Simulation summary

At the LDA level, the point defect Se_{As} (3-fold site) in AlB₃P₂As₂ (space group R3m, #160) (site fraction 1/8) shows a substitution energy of 1.19 eV. At the LDA level, the neutral point defect Si_{V} in Ti₃VSi₄ (space group Pmmm, #47) (relative to the pure elements, supercell of 32 atoms) (remark: doubtful: it includes the strain energy of another functional's geometry) shows a defect formation energy of 0.77 eV. According to r²SCAN, HgCdCs₂F₆ (space group Fm3̄m, #225) (remark: doubtful: it includes the strain energy of another functional's geometry) has an energy of mixing from CsHgF3 and CsCdF3 in the Pm-3m structure of 0.811 meV/atom. According to PET-MAD-S 1.6 (machine-learned potential), body-centered cubic Ra has a volume of 75.6 Å³/atom. When Ra (Im-3m) is measured, the volume is 68.22 Å³/atom (diffraction). According to PBE, sulvanite-type NbCu₃S₄ has a hole mass (harmonic mean over directions) of 0.827 m_e. According to r2SCAN+D3(BJ), a sheet of Mo3S4SeTe (space group Cm) (3 layers) has a hole mass (harmonic mean over directions) of 1.404 m_e. According to PBE+D3(BJ), the point defect As_{Te} (next to 3 Ga) in GaInSeTe (space group P3m1, #156) (site fraction 1/8) (remark: doubtful: the moment doesn't fit the electron count, so bands are partly filled on this k-mesh) has a calculated gap between filled and empty levels of 0.000 eV. At the AM05 level, the point defect Pb_{As} in CuAgMg₂As₂ (space group P4̄m2, #115) (site fraction 1/8) shows a density of states within about 0.4 eV of the Fermi level of 0.162 states/eV per atom. According to PBEsol, BaGa3Au2 (space group P-3m1) has a density of states within about 0.4 eV of the Fermi level of 0.435 states/eV per atom. At the PBE level, GeSi2O6 (space group C2) shows a lattice constant a of 8.806 Å, a lattice constant b of 4.999 Å and a lattice constant c of 5.573 Å. According to PBE, marcasite-type RuSb₂ (with +0.8% equibiaxial strain applied parallel to (001)) has a lattice constant a of 6.067 Å, a lattice constant b of 6.798 Å and a lattice constant c of 3.211 Å. In the lab, RuSb2 (Pnnm) shows a = 5.951, b = 6.674, c = 3.179 Å (diffraction, on the paper's own axes). According to WC, the (0001) surface of beta-Si3N4 (space group P63/m) (5.9 Å film) has an ionization energy of 6.17 eV. According to PW91, Mo₄TaY (space group F4̄3m, #216) (remark: doubtful: it includes the strain energy of another functional's geometry) has an energy of formation of 0.08 eV/atom. According to PBE, Al₅Cu₂Ag₅ (space group P3m1, #156) has a density of states within about 0.4 eV of the Fermi level of 0.354 states/eV per atom. According to PBE+D3(BJ), AgPS₃ (space group C2/m, #12) has an energy of formation of -0.26 eV/atom. At the WC level, the neutral point defect Si_{Sn} (site 1 of 2) in Sn₂Si₃C₅ (space group Cm, #8) (relative to the pure elements, supercell of 30 atoms) (remark: doubtful: it includes the strain energy of another functional's geometry) shows a defect formation energy of -1.77 eV. At the TPSS level, Zn₃Au₄Cu₅ (space group P321, #150) (remark: doubtful: it includes the strain energy of another functional's geometry) shows an energy of formation of -0.05 eV/atom. According to PBEsol, the (001) surface of beta-SnF2 (space group P212121) (16.3 Å film) has a mean distance to the nearest neighbour of 2.076 Å, a distance between the film's outermost nuclei of 16.54 Å and a shortest distance between two atoms of 2.070 Å. According to PBE+D3(BJ), the (11-20) surface of NiAs-type AlAs (space group P63/mmc) (9.4 Å film) has a work function of 5.06 eV. According to r²SCAN, L10 GaMn has a net moment of 1.42 μB/atom. At the PBEsol level, the (10-10) surface of Ni6AuCu2Sn3 (space group P-3m1) (10.9 Å film) shows a calculated band gap of 0.00 eV. According to PBE, the (11-20) surface of hexagonal FeSe (space group P63/mmc) (7.7 Å film) has a work function of 5.18 eV. Experiment gives FeSe (P4/nmm) a work function of 5.05 eV (on the (001) face, by laser photoemission, on a cleaved crystal). At the RPBE level, Ba₂GeSe₂Te₂ (space group P2₁/m, #11) shows a calculated band gap of 0.99 eV. At the PBEsol level, NbNaSe₂ (space group P6₃/mmc, #194) (with +1.2% equibiaxial strain applied parallel to (0001)) shows a calculated widest gap near the Fermi level of 0.656 eV and a calculated gap between filled and empty levels of 0.464 eV.